Calculated properties

ScSb (space group P6_3/mmc) by GGA-PBEsol → formation energy per atom -0.97 eV atom⁻¹; vs measured: ScSb (Fm-3m): formation enthalpy = -224 kJ/mol (298 K, direct synthesis calorimetry)